DFT results

Q: What does WC give for Rb2AuCuSe2 (C2/m)?
A: The E_form is -0.68 eV/atom.

Q: What does SCAN+rVV10 give for monoclinic Rb₄RuO₄ (C2/m, no. 12) (+1.12% shear, axes [100] and [010])?
A: The net magnetization is 0.22 μB per atom.

Task: estimate the AM05 result for tetragonal AgInGeSe₄ (I4̄, no. 82) (+1% axial strain in the [001] direction).
Answer: V/N 26.3 Å³/atom

Q: What does HSE06 give for monoclinic In₃AlAsSb₃ (Pm, no. 6)?
A: The E_form is -0.26 eV/atom.

Task: estimate the r2SCAN-L result for BaGa2 (I41/amd).
Answer: V/N 28.5 Å³/atom

Task: estimate the MN15-L result for infinite-layer LaNiO₂ (remark: doubtful).
Answer: net magnetization 0.17 μB per atom

Q: What does B3PW91 give for CdI2-type SiS2 (P-3m1)?
A: The computed lowest direct band-gap energy E_dir is 3.281 eV.

Task: estimate the HSE06 result for trigonal SrBeSbH (P3m1, no. 156).
Answer: computed lowest direct band-gap energy E_dir 2.763 eV and directional harmonic mean hole mass ⟨1/m_h*⟩⁻¹ 0.412 mₑ

Task: estimate the HSE06 result for monoclinic LaLuTa₂O₈ (C2, no. 5).
Answer: computed bandgap 5.70 eV

Experiment gives Cu (Fm-3m) a volume of 11.60 Å³/atom (diffraction).
Task: estimate the LDA result for bcc Cu.
Answer: V/N 10.9 Å³/atom

Q: What does SevenNet-l3i5+D3(BJ) (machine-learned potential) give for tetragonal MgAg₂SnSe₄ (I4̄2m, no. 121)?
A: The B_0 is 50 GPa.

Task: estimate the HSE06 result for tetragonal Ir₂Au (I4/mmm, no. 139).
Answer: computed bandgap 0.00 eV

Task: estimate the r²SCAN result for CsRbAuF6 (Cm).
Answer: lattice parameter a 10.94 Å, unit-cell parameter b 6.033 Å, mass density 5.412 g/cm3, ⟨d_NN⟩ 2.218 Å, conventional unit cell angle β 90.02 degrees and shortest bond length from Rb to its first coordination sphere 2.937 Å

Task: estimate the DSH result for RaP2O6 (P-31m).
Answer: computed lowest direct band-gap energy E_dir 8.253 eV

Task: estimate the PET-MAD-S 1.6 (machine-learned potential) result for rhombohedral MoZn₃Ga₃ (R3̄m, no. 166) (remark: without LO-TO splitting).
Answer: highest phonon wavenumber at q = 0 (without LO–TO splitting) 268 cm-1

Q: What does TPSS give for monoclinic InAl₂AsPSb (C2, no. 5)?
A: The electron band mass is 0.11 mₑ.